First-principles data

H2P2ZrO6, free-standing 2D crystal by HISS => electron affinity 1.28 eV
cristobalite-type PNO [I212121], Sb on the P site (SbP), 1 in 12 by r2SCAN (remark: doubtful: the cell isn't fully relaxed) => energy of substitution 4.00 eV
Ga2ZnPdSc4(11-20) slab [R-3m], 11.7 Å film by LDA => computed band gap 0.00 eV
Ga2ZnRuSc4(10-10) slab [R-3m], 5.3 Å film by r2SCAN+SOC => electron work function 3.50 eV
ZnCdMgTe3(010) slab [Imm2], 4.5 Å film by PBEsol => computed band gap 2.18 eV
VFr2Br6 [Fm-3m] by r2SCAN (remark: doubtful: the run may have ended in a false, metastable or unconverged electronic or spin state) => electronic density of states near the Fermi level (within about 0.4 eV) 0.467 states/eV per atom, spin polarization near the Fermi level 98.22 %
Al6AgNiTi4 [Imm2], neutral Al vacancy (VAl) (site 2 of 6), 24-atom cell, from the pure elements by PBEsol => energy of formation 2.23 eV
BiSn2Ga2(100) slab [P4/mbm], 4.3 Å film by PBEsol => electron work function 4.22 eV
Ge3Se5O [P1] by OFR2 => cell volume per atom 24.4 Å³ per atom
RuMo2Nb3, slab cut parallel to the (010) plane, about 14 Å thick ({110} on the underlying cubic axes), with Co for the outermost Ru by PBEsol => mean NN distance 2.647 angstrom, thickness t measured between outermost atomic centres 11.09 angstrom, dNN between a substituted site and the rest of the film 2.498 angstrom
MgNiP [P4/nmm] by r2SCAN => unit-cell parameter a 3.780 angstrom, c-axis lattice parameter 5.868 angstrom, calculated density 4.514 g/cm3, mean NN distance 2.409 angstrom, smallest interatomic separation 2.309 angstrom
HgCd5S4Se2 [P3m1], neutral Se self-interstitial (Se_i), 36-atom cell, from the pure elements by PBEsol => energy of formation 1.38 eV
Al2Ga3NP4 [Cm] by DD-r2SCANH => computed maximum bandgap in the neighbourhood of the Fermi energy 1.874 eV, computed highest occupied to lowest unoccupied eigenvalue gap 1.874 eV
TlNa2SbI6 [R3], Ag on the Na site (AgNa) (site 1 of 2), 1 in 8 by PBEsol => energy of substitution 2.27 eV
FeCo [Pm-3m] by PBEsol => cell volume per atom 10.9 Å³ per atom [measured: volume = 11.66 Å³/atom (diffraction)]
As2SSe2 [R-3m] by rev-vdW-DF2 => minimum optical phonon frequency ω_min at the Γ point (imaginary modes negative) 61.26 cm⁻¹